First-principles data

NbMoAs₂ (Imm2), (1+1) SL / r2SCAN / volume: 16.8 Å³ per atom
indium bismuthide (InBi) (P2₁/m), (2+2) SL / PBEsol / volume: 29.2 Å³ per atom [experiment: InBi (P4/nmm): volume 29.88 Å³/atom (diffraction)]
A15 V3Sn (Pm-3n) / SevenNet-0 (machine-learned potential) / volume: 15.3 Å³ per atom [experiment: volume 15.44 Å³/atom (diffraction)]
IrCo2Ni2 (P4/m), 1 + 1 superlattice / PBEsol / volume: 11.2 Å³ per atom
CVMo (P-3m1), 2 + 2 superlattice / PBEsol / volume: 11.5 Å³ per atom
ordered Cr₂Al₀.₅Ga₀.₅ (P4/nmm), (2+2) SL / PET-OMat-S (machine-learned potential) / volume: 12.7 Å³ per atom
W₆SnPb (Pm-3), (1+1) SL / AM05 / volume: 16.5 Å³ per atom
rock-salt CdTe (Fm-3m) / PET-OMat-S (machine-learned potential) / volume: 28.9 Å³ per atom [experiment: CdTe (F-43m): volume 34.01 Å³/atom (diffraction)]
VCoSiGe (Pmm2), (1+1) SL / GAM / volume: 12.1 Å³ per atom
HfGa₂ (P6/mmm) / PBEsol / volume: 16.9 Å³ per atom [experiment: HfGa2 (I41/amd): volume 17.36 Å³/atom (diffraction)]
ordered Rb₀.₅K₀.₅HSO₃ (P1), (1+1) SL / r2SCAN / volume: 14.2 Å³ per atom
PbMgSnSe₃ (P3m1) / PET-OMat-S (machine-learned potential) / volume: 26.3 Å³ per atom